DFT results

C14 TiCr2 [P63/mmc] was studied in BLYP, where its isotropic shear modulus equals 56.7 GPa, its polycrystalline Young's modulus E equals 154 GPa, its isotropic Poisson ratio ν equals 0.359, its c11 equals 278 GPa, its c12 equals 134 GPa and its c13 equals 139 GPa. Within PBE+U, V6O13 [C2/m, monoclinic] is found to have a c33 of 216 GPa, a c44 of 55.9 GPa and a c66 of 48.5 GPa. Measurements on Ca (Fm-3m) find a C44 of 16 GPa. Within DFT-r2SCAN, alpha-Ca is found to have a c33 of 22.5 GPa, a c44 of 16.3 GPa and a c66 of 16.3 GPa. When LuCo3B2 (P6/mmm) is measured, the Debye temperature is 476 K (calorimetric, specific heat). Within r²SCAN+D4, LuCo3B2 [P6/mmm, hexagonal] is found to have a longitudinal sound speed of 6.52 km s⁻¹, a transverse sound velocity of 3.85 km s⁻¹ and a TD of 583 K. Measurements on CdP4 (P21/c) find a = 5.27, b = 5.19, c = 7.66 Å (X-ray diffraction, on the paper's own axes). CdP4 [P21/c] was studied in r²SCAN+rVV10, where its unit-cell edge length a equals 5.259 angstrom, its unit-cell parameter b equals 5.152 angstrom, its lattice constant c equals 7.634 angstrom and its β angle equals 99.42 °. GdB6 [Pm-3m] was studied in HSE06+D3, where its calculated energy band gap equals 0.00 eV. TaPt3 [P21/m, monoclinic] was studied in AM05, where its heat of formation equals -0.74 eV atom⁻¹. 312 MAX phase Ti3GeC2 was studied in DFT (LDA), where its c33 equals 365 GPa, its c44 equals 153 GPa and its c66 equals 145 GPa.